Computed values

Within HSE06, AgC2O2 (P21/c) is found to have a calculated minimum direct band gap of 2.86 eV.

Within HSE06, OPYZn (R$\bar{3}$m, No. 166) is found to have a calculated minimum direct band gap of 2.11 eV.

Within HSE06, F$_5$KTe (Pbcm, No. 57) is found to have a calculated minimum direct band gap of 7.02 eV and a bandgap calculated with spin–orbit coupling (SOC) of 6.79 eV.

Within HSE06, AlGaSnTe (Cc, No. 9) is found to have a calculated minimum direct band gap of 1.33 eV.

Within HSE06, K2ZrTe3 (P21/c) is found to have a calculated minimum direct band gap of 0.73 eV.

ordered Ga$_{0.5}$Al$_{0.5}$Sb (R3m, No. 160) was studied in r²SCAN+rVV10, where its calculated minimum direct band gap equals 0.70 eV.

K3GdI6 (C2) was studied in HSE06, where its calculated minimum direct band gap equals 4.36 eV and its bandgap calculated with spin–orbit coupling (SOC) equals 3.81 eV.

Within HSE06+D3, chalcopyrite MgSiP2 (I-42d) is found to have a calculated minimum direct band gap of 1.85 eV, a ρ of 2.37 g/cm^3 and a decomposition energy (negative if stable) of -37 meV/atom. As measured, it has a band gap of 2.34 eV (chalcopyrite, UV-vis-NIR transmittance) and a density of 2.296 g/cm³ (chalcopyrite, X-ray).

Cs$_3$F$_8$V (P6$_3$mc, No. 186) was studied in r²SCANh, where its calculated minimum direct band gap equals 2.59 eV, its bandgap calculated with spin–orbit coupling (SOC) equals 2.56 eV, its ρ equals 4.34 g/cm^3 and its decomposition energy (negative if stable) equals 9 meV/atom.

Ac$_3$InS$_6$ (Cmc2$_1$, No. 36) was studied in HSE06, where its calculated minimum direct band gap equals 3.46 eV.

tetragonal BaMoO$_4$ was studied in HSE06, where its calculated minimum direct band gap equals 5.73 eV, its ρ equals 4.88 g/cm^3 and its decomposition energy (negative if stable) equals -145 meV/atom. As measured, it has an optical gap of 4.3 eV (scheelite, powder, solid-state synthesis at 900 C, crystallite size 154 nm, UV-Vis absorption) and a density of 4.975 g/cm³ (298 K).

AlGeMnO$_5$ (Pnnm, No. 58) was studied in r²SCAN+U, where its calculated minimum direct band gap equals 2.34 eV.

HgLi$_2$SnTe$_4$ (I$\bar{4}$2m, No. 121) was studied in HSE06, where its calculated minimum direct band gap equals 1.27 eV.

Cl$_6$CrIn (C2, No. 5) was studied in HSE06, where its calculated minimum direct band gap equals 4.34 eV and its bandgap calculated with spin–orbit coupling (SOC) equals 4.28 eV.

La2FeCrO6 (P21/c) was studied in r²SCAN+U, where its calculated minimum direct band gap equals 2.40 eV.

AsIn$_3$P$_2$ (Cc, No. 9) was studied in HSE06, where its calculated minimum direct band gap equals 1.07 eV.

Within HSE06, corundum-type O$_3$V$_2$ is found to have a calculated minimum direct band gap of 1.84 eV. As measured, O3V2 (C2/c) has a band gap of 0.6 eV (at an unstated temperature).

Within HSE06+D3, O$_8$P$_4$ (C2/c, No. 15) is found to have a calculated minimum direct band gap of 5.74 eV, a ρ of 2.59 g/cm^3 and a decomposition energy (negative if stable) of 64 meV/atom. As measured, O8P4 (phase not stated) has a density of 2.54 g/cm³ (single crystal, 296 K).

GeO$_6$Si$_2$ (C2/c, No. 15) was studied in r2SCAN, where its calculated minimum direct band gap equals 5.48 eV.

Within HSE06, GdO$_9$Ta$_3$ (P2$_1$/m, No. 11) is found to have a calculated minimum direct band gap of 5.05 eV.

Within HSE06, InAlSb2 (P-4m2) is found to have a calculated minimum direct band gap of 1.20 eV, a bandgap calculated with spin–orbit coupling (SOC) of 0.96 eV, a ρ of 4.99 g/cm^3 and a decomposition energy (negative if stable) of 10 meV/atom.

Ca$_3$Ga$_3$O$_{14}$SbSi$_2$ (P321, No. 150) was studied in r²SCANh, where its calculated minimum direct band gap equals 5.53 eV, its ρ equals 4.31 g/cm^3 and its decomposition energy (negative if stable) equals -9 meV/atom.

Within r²SCANh, CSY$_2$ (R$\bar{3}$m, No. 166) is found to have a calculated minimum direct band gap of 0.84 eV, a ρ of 4.84 g/cm^3 and a decomposition energy (negative if stable) of -55 meV/atom.

Within HSE06, B$_2$O$_4$Sr (Pbcn, No. 60) is found to have a calculated minimum direct band gap of 6.93 eV and a bandgap calculated with spin–orbit coupling (SOC) of 6.83 eV.